DFT results

Formula & Space group & System & Method & Result & measured \\
\hline
TaCo$_{2}$Al & P4/mmm & - & DFT-PBEsol & density of states within about 0.2 eV of the Fermi energy 0.693 states/eV per atom; mean Fermi velocity ⟨v$_{F}$⟩ 3.819 10⁵ m/s; arithmetic mean of the Voigt and Reuss shear moduli 100.8 GPa; Hill Young's modulus E$_{H}$ 261.9 GPa; elastic stiffness constant C$_{11}$ 338.3 GPa; elastic stiffness constant C$_{12}$ 153.2 GPa & - \\
ZrPd$_{2}$Si$_{2}$ & I4/mmm & keeping the ZrNi$_{2}$Si$_{2}$ lattice & DFT (LDA) & density of states within about 0.2 eV of the Fermi energy 0.507 states/eV per atom & - \\
ScIrSi$_{3}$ & I4mm & - & DFT-PBEsol & density of states within about 0.2 eV of the Fermi energy 0.312 states/eV per atom; arithmetic mean of the Voigt and Reuss shear moduli 42.07 GPa; Hill Young's modulus E$_{H}$ 114.6 GPa; elastic stiffness constant C$_{11}$ 177.9 GPa; elastic stiffness constant C$_{12}$ 101.7 GPa; elastic stiffness constant C$_{13}$ 113.8 GPa & - \\
WRuN & R3m & - & DFT (LDA) & density of states within about 0.2 eV of the Fermi energy 0.463 states/eV per atom; mean Fermi velocity ⟨v$_{F}$⟩ 3.603 10⁵ m/s & - \\
gamma-titanium aluminide & P4/mmm & - & DFT (LDA) & density of states within about 0.2 eV of the Fermi energy 0.909 states/eV per atom; mean Fermi velocity ⟨v$_{F}$⟩ 3.696 10⁵ m/s; intraband plasma frequency ω$_{p}$ (isotropic average) 4.922 eV; basal-plane Drude plasma energy ħω_p 5.103 eV; Drude ħω_p (c-axis component) 4.538 eV; directionally averaged resistivity–mean free path product 8.571 10⁻¹⁶ Ω m² & - \\
L12 ScPd$_{3}$ & - & - & WC & density of states within about 0.2 eV of the Fermi energy 0.718 states/eV per atom; mean Fermi velocity ⟨v$_{F}$⟩ 3.552 10⁵ m/s & - \\
B2 rhodium aluminide & - & - & rev-vdW-DF2 & density of states within about 0.2 eV of the Fermi energy 0.265 states/eV per atom; mean Fermi velocity ⟨v$_{F}$⟩ 5.464 10⁵ m/s & - \\
CrB-type CaSi & Cmcm & - & DFT-PBEsol & density of states within about 0.2 eV of the Fermi energy 0.463 states/eV per atom; mean Fermi velocity ⟨v$_{F}$⟩ 3.733 10⁵ m/s; intraband plasma frequency ω$_{p}$ (isotropic average) 3.030 eV; directionally averaged resistivity–mean free path product 24.04 10⁻¹⁶ Ω m² & - \\
NbZr2CN2 & I4mm & - & DFT-PBE & density of states within about 0.2 eV of the Fermi energy 0.306 states/eV per atom & - \\
YC$_{6}$ & Pm-3m & keeping the YB$_{6}$ lattice & DFT-PBE & density of states within about 0.2 eV of the Fermi energy 0.316 states/eV per atom & - \\
AlB2-type tantalum diboride & P6/mmm & - & DFT (r2SCAN) & density of states within about 0.2 eV of the Fermi energy 0.319 states/eV per atom; mean Fermi velocity ⟨v$_{F}$⟩ 9.082 10⁵ m/s; arithmetic mean of the Voigt and Reuss shear moduli 211.3 GPa; Hill Young's modulus E$_{H}$ 518.5 GPa; elastic stiffness constant C$_{11}$ 627.3 GPa; elastic stiffness constant C$_{12}$ 147.1 GPa & shear modulus 228 GPa (powder), Young's modulus 550 GPa \\
HfVWC$_{2}$ & R3m & - & PBE+rVV10L & density of states within about 0.2 eV of the Fermi energy 0.328 states/eV per atom & - \\
TaCuNiAl & P4mm & - & DFT-PBEsol & density of states within about 0.2 eV of the Fermi energy 0.702 states/eV per atom; mean Fermi velocity ⟨v$_{F}$⟩ 4.528 10⁵ m/s; arithmetic mean of the Voigt and Reuss shear moduli 67.47 GPa; Hill Young's modulus E$_{H}$ 180.1 GPa; elastic stiffness constant C$_{11}$ 220.3 GPa; elastic stiffness constant C$_{12}$ 171.6 GPa & - \\
LaRu$_{2}$P$_{2}$ & I4/mmm & - & DFT-PBE & density of states within about 0.2 eV of the Fermi energy 0.459 states/eV per atom & - \\
rock-salt TiC & Fm-3m & at 3 GPa & MS2 & density of states within about 0.2 eV of the Fermi energy 0.130 states/eV per atom & - \\
SiTaC2 & R-3m & - & DFT (LDA) & density of states within about 0.2 eV of the Fermi energy 0.263 states/eV per atom; mean Fermi velocity ⟨v$_{F}$⟩ 6.658 10⁵ m/s; intraband plasma frequency ω$_{p}$ (isotropic average) 5.806 eV; basal-plane Drude plasma energy ħω_p 5.507 eV; Drude ħω_p (c-axis component) 6.363 eV; directionally averaged resistivity–mean free path product 10.50 10⁻¹⁶ Ω m² & - \\
Sn (tin) & P6$_{3}$/mmc & - & DFT (LDA) & density of states within about 0.2 eV of the Fermi energy 0.047 states/eV per atom & - \\
kotulskite (palladium monotelluride) & - & - & DFT-PBEsol & density of states within about 0.2 eV of the Fermi energy 0.488 states/eV per atom; mean Fermi velocity ⟨v$_{F}$⟩ 6.029 10⁵ m/s; intraband plasma frequency ω$_{p}$ (isotropic average) 5.972 eV; basal-plane Drude plasma energy ħω_p 5.444 eV; Drude ħω_p (c-axis component) 6.908 eV; directionally averaged resistivity–mean free path product 9.379 10⁻¹⁶ Ω m² & - \\
NiAs-type IrSn & P6$_{3}$/mmc & under biaxial strain of +1.6% in the (0001) plane, other dimensions fixed & optB88-vdW & density of states within about 0.2 eV of the Fermi energy 0.522 states/eV per atom; mean Fermi velocity ⟨v$_{F}$⟩ 6.193 10⁵ m/s; strain energy per atom 9.343 meV/atom; mean in-plane normal stress in the tension-positive convention 4.234 GPa & - \\
Pd (palladium) & - & - & DFT-PBEsol & density of states within about 0.2 eV of the Fermi energy 2.138 states/eV per atom; mean Fermi velocity ⟨v$_{F}$⟩ 2.968 10⁵ m/s; intraband plasma frequency ω$_{p}$ (isotropic average) 7.462 eV; directionally averaged resistivity–mean free path product 4.081 10⁻¹⁶ Ω m² & plasma energy 6.5 eV (crystalline, Drude fit) \\
B2 TiRu & Pm-3m & at 3 GPa & LDA (VWN) & density of states within about 0.2 eV of the Fermi energy 0.275 states/eV per atom; mean Fermi velocity ⟨v$_{F}$⟩ 6.779 10⁵ m/s & - \\
face-centered tetragonal indium & - & uniaxial strain ε = +1.2% along [100] & DFT (r2SCAN) & density of states within about 0.2 eV of the Fermi energy 0.428 states/eV per atom; mean Fermi velocity ⟨v$_{F}$⟩ 15.68 10⁵ m/s; intraband plasma frequency ω$_{p}$ (isotropic average) 10.96 eV; directionally averaged resistivity–mean free path product 6.932 10⁻¹⁶ Ω m² & unstrained In (I4/mmm): plasma energy 10.9 eV (unrestricted Drude plus two-Lorentz fit) \\
alpha-molybdenum diboride & P6/mmm & - & DFT-PBE & density of states within about 0.2 eV of the Fermi energy 0.502 states/eV per atom; mean Fermi velocity ⟨v$_{F}$⟩ 6.341 10⁵ m/s & - \\
Ti$_{2}$HfCN$_{2}$ & I4/mmm & - & vdW-DF-C09 & density of states within about 0.2 eV of the Fermi energy 0.364 states/eV per atom & - \\
δ-hafnium nitride & - & - & DFT-PBEsol & density of states within about 0.2 eV of the Fermi energy 0.301 states/eV per atom; mean Fermi velocity ⟨v$_{F}$⟩ 11.04 10⁵ m/s; intraband plasma frequency ω$_{p}$ (isotropic average) 9.306 eV; directionally averaged resistivity–mean free path product 6.515 10⁻¹⁶ Ω m² & HfN (Fm-3m): plasma energy 7.3 eV (film, 295 K, Drude-Lorentz fit to published optical spectra) \\
AgZnP & F-43m & - & AM05 & density of states within about 0.2 eV of the Fermi energy 0.088 states/eV per atom & - \\
L12 PdCu$_{3}$ & Pm-3m & ε$_{biax}$ = +1.6% in the (001) plane & DFT (r2SCAN) & density of states within about 0.2 eV of the Fermi energy 0.351 states/eV per atom; intraband plasma frequency ω$_{p}$ (isotropic average) 7.133 eV; basal-plane Drude plasma energy ħω_p 7.038 eV; Drude ħω_p (c-axis component) 7.318 eV; directionally averaged resistivity–mean free path product 8.427 10⁻¹⁶ Ω m²; product of resistivity and electron mean free path in the ab plane 8.617 10⁻¹⁶ Ω m² & - \\
Mo$_{2}$AsSb & P-6m2 & - & DFT (r2SCAN) & density of states within about 0.2 eV of the Fermi energy 0.497 states/eV per atom; mean Fermi velocity ⟨v$_{F}$⟩ 5.120 10⁵ m/s; arithmetic mean of the Voigt and Reuss shear moduli 97.49 GPa; Hill Young's modulus E$_{H}$ 245.9 GPa; elastic stiffness constant C$_{11}$ 243.5 GPa; elastic stiffness constant C$_{12}$ 96.73 GPa & - \\
TiVGe$_{2}$ & P4/mmm & - & DFT (LDA) & density of states within about 0.2 eV of the Fermi energy 0.803 states/eV per atom; mean Fermi velocity ⟨v$_{F}$⟩ 2.581 10⁵ m/s & - \\
BV2 & P-3m1 & on the lattice of CV2 & DFT (r2SCAN) & density of states within about 0.2 eV of the Fermi energy 0.608 states/eV per atom; mean Fermi velocity ⟨v$_{F}$⟩ 3.743 10⁵ m/s; intraband plasma frequency ω$_{p}$ (isotropic average) 4.765 eV; basal-plane Drude plasma energy ħω_p 5.304 eV; Drude ħω_p (c-axis component) 3.441 eV; directionally averaged resistivity–mean free path product 8.775 10⁻¹⁶ Ω m² & - \\
LaRh3B & Pm-3m & - & DFT-PBEsol & density of states within about 0.2 eV of the Fermi energy 0.725 states/eV per atom; arithmetic mean of the Voigt and Reuss shear moduli 71.92 GPa; Hill Young's modulus E$_{H}$ 191.2 GPa; elastic stiffness constant C$_{11}$ 326.7 GPa; elastic stiffness constant C$_{12}$ 116.3 GPa; elastic stiffness constant C$_{44}$ 55.51 GPa & - \\
ZrF$_{2}$ (zirconium difluoride) & I4/mmm & - & DFT (LDA) & density of states within about 0.2 eV of the Fermi energy 0.586 states/eV per atom; mean Fermi velocity ⟨v$_{F}$⟩ 2.972 10⁵ m/s; intraband plasma frequency ω$_{p}$ (isotropic average) 3.754 eV; basal-plane Drude plasma energy ħω_p 2.607 eV; Drude ħω_p (c-axis component) 5.355 eV; directionally averaged resistivity–mean free path product 11.76 10⁻¹⁶ Ω m² & - \\